When Co3RuSi4 (R3, #146) ((0001) in-plane biaxial strain of +1.5%, no out-of-plane cell relaxation) is calculated with PBE, the magnetization M is 0.12 Bohr magnetons per atom.

We ran r²SCAN+rVV10 on Mn2YO4 (C2/c, #15) (remark: not the ground state) and found that its magnetization M is 1.29 Bohr magnetons per atom.

When hexagonal vanadium disilicide (uniaxial strain ∥ [11-20]: -1.5%) is calculated with PET-OMat-S (machine-learned potential), the mean atomic volume is 12.7 A^3/atom. Experimentally, unstrained VSi2 (P6422) has a volume of 12.82 Å³/atom (diffraction).

We ran PBE on BiGaO4 (P3121, #152) and found that its computed min. direct gap is 1.028 eV.

We ran AM05 on Zr2Ti3N5 (R-3m) and found that its mean atomic volume is 10.3 A^3/atom.

We ran PBE on CoCrO3 (R3c, #161) (remark: not the ground state) and found that its ΔE_f is -1.50 eV atom⁻¹.

When SnGe4Pb (P3m1, #156) is calculated with PET-OMat-S (machine-learned potential) (remark: without LO-TO splitting), the maximum zone-center phonon frequency (no LO-TO splitting) is 239 cm-1.

We ran PBEsol on Na2Nb4O11 (C2/m) and found that its bulk modulus B is 57 GPa.

When ZrBr3 (zirconium tribromide) (P63/mcm, #193) is calculated with optB88-vdW, the mean atomic volume is 30.8 A^3/atom.

When HfMgSi2O7 (C2, #5) ((010) in-plane biaxial strain of +2.4%, no out-of-plane cell relaxation) is calculated with r²SCAN+D3(BJ)-ATM, the computed min. direct gap is 5.519 eV.

We ran r2SCAN on AlScO3 (P3m1) (at 4.5 GPa) and found that its mean atomic volume is 10.7 A^3/atom. Experimentally, AlScO3 (Pnma) at ambient pressure has a volume of 9.30 Å³/atom (293 K, diffraction).

When CdZn4S5 (R3m) is calculated with PBEsol, the C13 is 62.47 GPa, the C33 is 154.7 GPa and the C44 is 24.01 GPa.

We ran GW (G0W0 from PBEsol) on SrPbZr2O6 (Pmm2) and found that its computed min. direct gap is 4.460 eV.

We ran RPBE on ordered Mg0.25Zn0.75S (Pm, #6) (uniaxial strain ∥ [010]: -1.2%) and found that its total energy per atom referenced to zero strain is 0.737 meV per atom and its stress along the uniaxial loading direction (positive for tension) is -0.795 GPa.

When Al2FeLa3O9 (P4/mmm, #123) (uniaxial strain ∥ [001]: +3%) is calculated with CHGNet 0.3.0 (machine-learned potential), the mean atomic volume is 11.6 A^3/atom.

We ran r²SCAN+rVV10 on ReSTe (P-6m2) (at 8 GPa) and found that its electronic density of states near the Fermi level (within about 0.2 eV) is 0.593 states/eV per atom, its near-E_F spin polarization is 26.55 % and its highest spin magnetic moment among all atomic sites is 0.679 μB.